Calculated properties

r2SCAN+U run on monoclinic Cu₂CoO₃ in C2/m, no. 12 finished: average volume per atom = 10 Å^3/atom [experimental value: Cu2CoO3 (Pmmn): volume 9.98 Å³/atom (diffraction)]